First-principles data

crystal & symmetry & case & functional & remark & V/N [Å3/atom] & measured \\
\hline
In2Ga3AlP6 & Cm, No. 8 & -3% uniaxial strain along [010] & PBEsol & - & 21 & - \\
TaNiSi & F-43m & - & PET-OMat-S (machine-learned potential) & - & 15 & - \\
TiO2 & Pnma & +3% biaxial strain in the (001) plane & GFN1-xTB (tight binding) & doubtful: it relaxed to a cell whose proportions differ from the given one's by over 8% & 15 & unstrained TiO2 (P42/mnm): volume = 10.40 Å³/atom (diffraction) \\
TaAl12 & Im-3, No. 204 & - & SevenNet-0 (machine-learned potential) & - & 17 & - \\
potassium palladium(II) chloride (K2PdCl4) & P4/mmm, No. 123 & -0.75% biaxial strain in the (001) plane & r²SCAN & - & 29 & unstrained K2PdCl4 (P4/mmm): volume = 28.77 Å³/atom (diffraction) \\
CaC2-type barium dioxide & - & -1.5% uniaxial strain along [110] & PBE & - & 17 & unstrained BaO2 (I4/mmm): volume = 16.52 Å³/atom (diffraction) \\
sphalerite-type cadmium(II) selenide & - & - & PBEsol & - & 28 & CdSe (P63mc): volume = 28.05 Å³/atom (diffraction) \\
WMo2N3 & P6_3/mmc, No. 194 & at 7.5 GPa & MACE-MPA-0 (machine-learned potential) & - & 10 & - \\
Ga3N2As & P3m1, No. 156 & - & MACE-MPA-0 (machine-learned potential) & - & 15 & - \\
hexagonal WO3 & P6/mmm & at 10 GPa & PBEsol & - & 14 & WO3 (P6/mmm) at ambient pressure: volume = 14.99 Å³/atom (diffraction) \\
AlGa2P3 & I-4m2, No. 119 & - & PBEsol & - & 20 & - \\
Zr2HfGeO8 & Cm, No. 8 & - & SevenNet-0 (machine-learned potential) & - & 14 & - \\
Sr2TiSnO6 & P4mm, No. 99 & +1.5% biaxial strain in the (001) plane & MACE-MPA-0 (machine-learned potential) & - & 13 & - \\
HfTiN2 & Pmmn, No. 59 & - & MACE-MPA-0 (machine-learned potential) & - & 11 & - \\
anti-NiAs-type niobium mononitride & - & started as P63/mmc (form 2) & MACE-MPA-0 (machine-learned potential) & - & 11 & volume = 10.55 Å³/atom (diffraction) \\
Cd2Sb2Te5 & P-3m1 & +0.75% uniaxial strain along [11-20] & LDA & - & 29 & - \\